| crystal | space group | case | measured | theory | remark | result |
|---|---|---|---|---|---|---|
| orthorhombic Ag3PSe4 | Pmn21 | P-site Ga, 1 in 4 | - | PBEsol+U | - | calculated largest energy gap near the Fermi level 0.478 eV; calculated E_LUMO − E_HOMO 0.000 eV |
| mcbirneyite (copper(II) orthovanadate) | - | Cu-site Cr (4-fold site), 1 in 6 | undoped Cu3V2O8 (P-1): band gap = 2.18 eV (powder, diffuse reflectance) | HSE | doubtful | calculated largest energy gap near the Fermi level 2.153 eV |
| indium antimonide-I | - | - | band gap = 0.17 eV (sphalerite, 300 K, direct) | r2SCAN50 | - | calculated largest energy gap near the Fermi level 2.436 eV; calculated E_LUMO − E_HOMO 2.436 eV |
| rhombohedral Ga3P2As | R3 | As-site Sb (site 1 of 2), 1 in 4 | - | GW (G₀W₀@r2SCAN) | - | calculated largest energy gap near the Fermi level 1.716 eV; calculated E_LUMO − E_HOMO 1.716 eV |
| SiO2 | P1 | Nb substituting for Si (site 2 of 4), 1 in 16 | undoped SiO2 (amorphous, fused silica): band gap = 9.0 eV (298 K) | HSE | - | calculated largest energy gap near the Fermi level 4.049 eV; calculated E_LUMO − E_HOMO 2.714 eV; total spin moment ms of the cell 1 μ_B; max. atomic spin moment ms 0.475 μ_B |
| tetradymite-type Bi2Se2Te | - | - | Bi2Se2Te (alloy, R-3m): band gap = 0.25 eV (ARPES at 10-80 K) | HSE | - | calculated largest energy gap near the Fermi level 1.273 eV; calculated E_LUMO − E_HOMO 1.273 eV |
| triclinic Cd2BaK2Te4 | P-1 | - | - | GGA-PBEsol | - | calculated largest energy gap near the Fermi level 1.161 eV; calculated E_LUMO − E_HOMO 1.161 eV |
| Mo4S5SeTe2 | Pm | neutral S vacancy (site 2 of 5), 24-atom cell | - | HSE06+D3(BJ) | - | calculated largest energy gap near the Fermi level 0.359 eV; calculated E_LUMO − E_HOMO 0.359 eV |
| monoclinic AuNaSe2 | P21/c | neutral interstitial He, 32-atom cell | - | DD-RSH-CAM | - | calculated largest energy gap near the Fermi level 1.688 eV; calculated E_LUMO − E_HOMO 1.688 eV |
| gurimite (barium orthovanadate) | - | vanadium-site Te, 12.5% Te | undoped Ba3V2O8 (rhombohedral, R-3m): optical gap = 4.0 eV (fundamental absorption boundary, optical absorption) | HSE | doubtful: the cells may differ in a second way, such as a distortion that only some of them made, so their differences needn't come from the stated change | calculated largest energy gap near the Fermi level 2.472 eV; calculated E_LUMO − E_HOMO 2.027 eV |
| tetragonal ordered GaP0.25As0.75 | P-4m2 | P-site N, 1 in 4 | GaP0.25As0.75 (alloy, F-43m): band gap = 1.72 eV (film, photoluminescence) | HSE | - | calculated largest energy gap near the Fermi level 0.952 eV; calculated E_LUMO − E_HOMO 0.952 eV |
| orthorhombic Ga5In3P2Sb6 | Pmm2 | P-site As (next to 2 Ga and 2 In), 1 in 4 | - | HSE | - | calculated largest energy gap near the Fermi level 0.374 eV; calculated E_LUMO − E_HOMO 0.374 eV |
| P2WO8 | C2/m | As substituting for P (site 1 of 2), 25% As | - | DD-r2SCANH | - | calculated largest energy gap near the Fermi level 5.109 eV; calculated E_LUMO − E_HOMO 5.109 eV |
| sanmartinite (zinc tungstate) | - | W-site Ge, 1 in 4 | - | HSE | doubtful | calculated largest energy gap near the Fermi level 2.151 eV |
| orthorhombic PNF2 | Cmc21 | P-site Sn, 1 in 8 | - | TPSSh | - | calculated largest energy gap near the Fermi level 3.677 eV; calculated E_LUMO − E_HOMO 1.107 eV; total spin moment ms of the cell 1 μ_B; max. atomic spin moment ms 0.565 μ_B |
| Cd6HgSeTe6 | R3m | Sb substituting for Te (site 4 of 6), 1 in 18 | - | Hartree-Fock | doubtful: a missing or small moment may come from starting with too little spin, or none | calculated largest energy gap near the Fermi level 2.510 eV |